| crystal | space group | system | functional | remark | result | expt. |
|---|---|---|---|---|---|---|
| CoPt2Ni4 | P-1 | - | HSE | - | D(E) averaged from about 0.4 eV below to about 0.4 eV above E_F 0.267 states/eV per atom; electron spin polarization in an energy window around E_F -9.51 %; largest local spin magnetic moment μ_spin 2.177 Bohr magnetons | - |
| Mo1 Ta4(0001) surface | R3̄m | 4.7 Å film | HSE | - | E_vac − E_F 3.53 eV | - |
| Ag1 In1 S5 Zn3 | P1 | cadmium at the zinc position (site 1 of 6), 1 in 12 | r2SCAN+D4 | - | substitution energy 0.42 eV | - |
| pyrite-type PdSe₂ | - | zinc at the palladium position, 1 in 8 | r²SCAN | - | length of lattice vector a 6.251 Å; mean distance between the dopant and its 6 nearest neighbours 2.674 Å; change in average atomic volume 0.694 % | - |
| Au1 P1 Sr1(100) surface | Immm | 8.6 Å film | r2SCAN+SOC | - | calculated band gap 0.41 eV | - |
| C1 Ga1 Ti2(112̄0) surface | R3m | 9.1 Å film | r2SCAN+SOC | - | E_vac − E_F 2.89 eV | - |
| ferrite (Fe) | - | substitutional tungsten, 1 in 32 | GGA-PBEsol | - | substitution energy 0.00 eV | - |
| TaWMo2 | Imm2 | (010) surface, 9.0 Å film | r2SCAN+SOC | - | D(E) averaged from about 0.2 eV below to about 0.2 eV above E_F 0.654 states/eV per atom | - |
| Y3PtIn5 | P-62m | - | r²SCAN | - | mean atomic volume 24.0 A^3/atom | - |
| Au1 In2 | I4/mcm | - | HSE03 | - | mean atomic volume 22.4 A^3/atom | Au1 In2 (Fm-3m): volume 22.91 Å³/atom (diffraction) |
| TiMo4S8Se2 | - | Fe substituting for Mo (site 2 of 4) in a sheet, 1 in 8 | r²SCAN | doubtful | E_vac − E_F 5.24 eV | - |
| As2 S3 Sb4 Te1 | Cm | - | HSE06+D3 | - | mean interatomic distance between arsenic and its 3 nearest neighbouring atoms 2.609 Å | - |